Pt3 V1 (space group P6_3/mmc) by r²SCAN -> net magnetization 0.28 μB/atom; vs experiment: Pt3 V1 (Cu3Au type, Pm-3m): saturation moment per atom = 0.0253 μB (atomically ordered)
ZrTiCu, (110) film, about 9 Å thick, with Ag for the outermost Cu by HSE -> net magnetization 0.41 μB/atom
Ag1 Co2(10-11) (space group P-3m1), 4.5 Å film by GGA-PBEsol -> net magnetization 1.13 μB/atom
Al1 Fe2(0 0 1) (space group I4_1/amd), 11.2 Å film by HSE -> net magnetization 1.78 μB/atom
Co2 Rh1 Sc3(1 0 1) (space group P4/mmm), 11.8 Å film by HSE -> net magnetization 0.17 μB/atom
Ba1 Sr1, (10-10)-oriented slab, about 11 Å thick, with Eu for the outermost Ba by rMS-RPBEl -> net magnetization 1.37 μB/atom
Cs2 F6 Ru1 Tl1 (space group Fm-3m) by r²SCAN -> net magnetization 0.10 μB/atom
L21 TaCo2Al by LDA -> net magnetization 0.34 μB/atom; vs experiment: saturation moment per atom = 0.375 μB